First-principles data

At the DFT (r2SCAN) level, PtNi2Al3 (#42) (uniaxial strain ∥ [100]: -2.4%) shows a volume per atom of 13.2 Å3/atom. At the MACE-MPA-0 (machine-learned potential) level, silica (SiO2) (#180) (+0.75% equibiaxial strain in (10-10)) shows a strain energy of 1.056 meV atom⁻¹ and an average in-plane normal stress (+ tensile, − compressive) of 1.611 GPa. According to DFT-PBEsol, a sheet of copper(I) chloride (CuCl) (remark: without LO-TO splitting) has a maximum zone-center phonon frequency (no LO-TO splitting) of 230 cm^-1. At the HSE06@PBE level, In2AlAs3 (#6) (uniaxial strain ∥ [100]: +1.2%) shows a computed lowest direct band-gap energy E_dir of 0.899 eV. At the DFT-PBE level, cubic PbTiO3 (Pm-3m) shows a cell parameter a of 3.967 Å, a ρ of 8.060 g cm⁻³, an average nearest-neighbor distance of 2.148 Å, a shortest O–X distance (X in the first shell) of 1.984 Å and a longest O bond length in the first coordination shell of 1.984 Å. In the lab, it shows a = 3.96 Å (cubic perovskite). In the lab, PbTiO3 (P4mm) shows a density of 7.9 g/cm³ (single crystal). According to DFT-PBEsol, BaCaHf2O6 (#123) has a computed band-gap energy of 3.57 eV. According to DFT-PBE, Al2PAs (P3m1) (+2.4% biaxial strain in the (0001) plane) has a relative change in the (0001) interplanar spacing of -1.051 %. At the WC level, a sheet of HfZrS4 (+6% biaxial strain in its plane) shows an electron band mass of 0.53 m_0. At the RPBE level, ordered AlSb0.5As0.5 (#115) shows an arithmetic mean of the Voigt and Reuss shear moduli of 33.30 GPa, a Hill Young's modulus E_H of 82.78 GPa, a C11 of 103.8 GPa, a C12 of 19.40 GPa and a C13 of 37.93 GPa. At the HSE06@PBE level, Hf2SiN4 (Cc) shows a computed band-gap energy of 3.52 eV. At the HSE06@PBE level, InGaS3 (#148) (uniaxial strain ∥ [0001]: +0.75%) shows a computed band-gap energy of 1.03 eV. In the lab, unstrained InGaS3 (P61) shows a band gap of 2.73 eV (imaging spectroscopic ellipsometry). At the optB88-vdW level, Li2SnWO6 (#146) (remark: doubtful: it includes the strain energy of another functional's geometry) shows an E_form of -2.27 eV per atom. At the HSEsol level, cubic SrTiO3 (Pm-3m) (on the lattice of BaTiO3) shows a computed lowest direct band-gap energy E_dir of 3.429 eV. In experiments on unstrained SrTiO3 (cubic perovskite, Pm-3m), the smallest direct gap is 3.77 eV (single crystal, 300 K, spectroscopic ellipsometry). At the DFT (r2SCAN) level, ordered SiS0.25Se1.75 (#5) shows an E_form of -0.54 eV per atom. At the DFT (LDA) level, GaAl3As3Sb (#8) (shear strain of +1.5% between the [001] and [010] directions) shows a direction-averaged hole mass m_h (harmonic mean) of 0.179 m_0, a strain energy of 0.698 meV atom⁻¹ and a σ_shear of 0.626 GPa. According to DFT-PBE, rock-salt TiN (Fm-3m) has a volume per atom of 9.6 Å3/atom. Experiment gives TiN (Fm-3m) a volume of 9.49 Å³/atom (diffraction). According to DFT (r2SCAN), ordered LiMg0.5Cd0.5 (#194) has a computed band-gap energy of 0.00 eV. According to PET-OMat-S+D3(BJ) (machine-learned potential), Mo4SSe3Te4 (#156) (+1.6% equibiaxial strain in (0001)) has a volume per atom of 22.1 Å3/atom. According to Stillinger-Weber (force field), Hg3Cd3SeTe5 (#156) has a C44 of 16.32 GPa, a Poisson's ratio (Voigt–Reuss–Hill average) of 0.319, a longitudinal acoustic velocity (polycrystalline average) of 3.125 km/s, a v_t (polycrystal) of 1.611 km/s and a Debye temperature from elastic constants of 167.8 K. According to PET-OMat-S (machine-learned potential), AgCuCoSn (#216) has a lowest Γ-point phonon frequency excluding acoustic modes (imaginary reported as negative) of 119.0 cm^-1. At the DFT-PBEsol level, Fe2PtNi5 (#123) (uniaxial strain ∥ [001]: +1%) shows a volume per atom of 11.3 Å3/atom. According to DFT (LDA), GeBi2Sb2Te7 (P-3m1) has an E_form of -0.15 eV per atom. According to WC, erbium (Er) (#225) has a density of electronic states g(E) within roughly 0.2 eV on either side of the Fermi level of 15.15 states/eV per atom, an electron spin polarization in an energy window around E_F of -92.62 % and a largest on-site spin moment of 2.298 Bohr magnetons. Experimentally, Er (hcp, P63/mmc) has an ordered moment of 9 μB (for Er, neutron diffraction). According to SCAN, PdNi (#187) (+2.25% equibiaxial strain in (10-10)) (remark: doubtful: the cells may be in different spin or electronic states, so their differences needn't come from the stated change) has a net magnetization of 0.59 μ_B/atom.